Simulation summary

monoclinic NiGeSe3 (C2/m, no. 12) by r2SCAN+rVV10 shifted to the HSE06 gap => refractive index at long wavelengths 3.02, electronic permittivity 9.13, refractive index at 589 nm 3.95, birefringence at long wavelengths 0.249, birefringence at 589 nm 0.591, onset of direct absorption at 1 per μm 1.87 eV
triclinic CoMoO3(SeO3)·H2O (P-1, no. 2) by r2SCAN+U => volume 11.3 Å³ per atom [measured: volume = 11.26 Å³/atom (293 K, diffraction)]
TiWIr6 (P-6m2) by DFT (r2SCAN) => plasma frequency 4.76 eV, rms Fermi velocity 5.97 ×10⁵ m/s, resistivity times mean free path 13.5 ×10⁻¹⁶ Ω m², lowest plasma frequency 4.42 eV, highest plasma frequency 5.37 eV, resistivity times mean free path along best axis 10.3 ×10⁻¹⁶ Ω m²
Ba8AgAs5 (I-4) by r2SCAN+rVV10 => energy of formation -1.24 eV per atom
tetragonal Pb2HfTiO6 (I4mm, no. 107) by hybrid DFT (HSE06) => calculated band gap 3.43 eV
Sc6PdP2Se3 (C2/m) by DFT (r2SCAN) (remark: metallic, and in good metals electrons carry most of the heat) => bulk over shear modulus 1.84, longitudinal sound speed 5.75 km/s, transverse sound speed 3.23 km/s, mean sound speed 3.59 km/s, Debye temperature 395 K, minimum lattice thermal conductivity 0.93 W/(m K)
orthorhombic BiInSn2Se5 (Cmc2_1, no. 36) by r2SCAN+rVV10 => electron mass within layers 0.28 m_e, electron density of states mass 0.69 m_e, effective density of conduction states at 300 K 1.4e+19 per cm³, distance to the next conduction band 0.23 eV, hole mass 0.85 m_e, hole mass within layers 0.65 m_e
orthorhombic Zr6In5Ga (Immm, no. 71) by DFT (r2SCAN) => electrons per atom (filled shells, Ga 4s) 1.1, band centre from the Fermi level (filled shells, Ga 4s) -6.58 eV, electrons per atom (filled shells, Ga 4p) 2.3, band centre from the Fermi level (filled shells, Ga 4p) -2.59 eV
monoclinic Ba2YGaO5 (P2_1/c, no. 14) by DFT (r2SCAN) => nearest neighbours (Ga–O) 1.84 Å, nearest neighbours (Y–O) 2.18 Å, nearest neighbours (Ba–O) 2.64 Å
monoclinic Y(OH)2I (P2_1/m, no. 11) by r2SCAN+rVV10 => nearest neighbours (O–H) 0.97 Å, nearest neighbours (Y–O) 2.31 Å, nearest neighbours (H–I) 2.93 Å
triclinic CsCu(SO4)2 (P-1, no. 2) by DFT (r2SCAN) => nearest neighbours (S–O) 1.45 Å, nearest neighbours (Cu–O) 1.84 Å, nearest neighbours (Cs–O) 3.12 Å
monoclinic PdAg6Au2 (C2/m, no. 12) by DFT (r2SCAN) => resistivity times mean free path along worst axis 11.2 ×10⁻¹⁶ Ω m²